hybrid DFT (HSE06) predicts that a (101) slab of α-cristobalite GeO2 (8.2 Å slab) has an ionization energy of 9.8 eV.

GAM gives a (110) slab of AuNiPd2 (space group P4/mmm, #123) (5.9 Å slab) a work function of 4.8 eV.

PBEsol+DMFT predicts that P(Te) in Ti3S5Te (space group P3m1, #156) (1 in every 4 substituted) has a largest lasting moment of a d shell in the paramagnet of 0.074 μB and a largest instantaneous moment of a d shell of 1.525 μB.

PET-OMAD-S (machine-learned potential) predicts that a neutral Nb vacancy in NbIr7 (space group Fm-3m) (32-atom cell, Nb-rich) has a formation energy of 2.8 eV.

DFT (r2SCAN) gives AgIr3Sr2Ge4 (space group C222, #21) a density of states within about 0.4 eV of the Fermi level of 0.560 states/eV per atom.

PET-OMat-S (machine-learned potential) predicts that neutral Hf(Ti) in Ti2NbHf3C6 (space group C2/m, #12) (relative to the pure elements, supercell of 24 atoms) has a formation energy of -0.3 eV.

DFT (PBEsol) predicts that a neutral Au vacancy in TiPtAuCu (space group I-4m2) (32-atom cell, from the pure elements) has a formation energy of 1.6 eV.

SG4 gives Ca(Ba) in InWBa2O6 (space group Fm-3m, #225) (1 in every 8 substituted) (remark: doubtful: it includes the strain energy of another functional's geometry) a substitution energy of 0.9 eV.

hybrid DFT (HSE06) gives Ca4PoTe3 (space group Pm-3m, #221) (remark: doubtful: the differences between the cells may be largely numerical noise or rounding) a bulk modulus of 39 GPa.

DFT (r2SCAN) predicts that Cr(Si) in Zn2SiO4-II (1 in every 4 substituted) has a calculated widest gap near the Fermi level of 1.737 eV and a calculated gap between filled and empty levels of 1.737 eV. As measured, undoped Zn2SiO4 (willemite, R-3) has a band gap of 5.4 eV.

vdW-DF-cx predicts that neutral v(Y) (14-fold site) in In3Y9O2 (space group P-3m1, #164) (supercell of 28 atoms) has a density of states within about 0.4 eV of the Fermi level of 0.801 states/eV per atom.

DFT (PBEsol) predicts that a (001) slab of WTa2C3 (space group I4/mmm, #139) (19.8 Å slab) has a work function of 4.0 eV.

DFT (r2SCAN) predicts that Si(Al) in AlZn2AgLa4 (space group R-3m, #166) (1 in every 4 substituted) has a substitution energy of -0.5 eV.

AM05 predicts that V2In2O7 (space group C2/m, #12) has a largest spin moment on one atom of 0.957 μB.

DFT-LDA gives neutral Se(i) in CrNaSe2 (space group P-3m1, #164) (supercell of 36 atoms) a net spin moment of the cell of 27 μB and a largest spin moment on one atom of 2.981 μB.

HSEsol predicts that the (11-20) surface of CuAlSe2 (space group R3m) (11.9 Å film) has a calculated smallest direct gap of 1.616 eV. Experimentally, bulk CuAlSe2 (I-42d) has a band gap of 2.67 eV (295 K).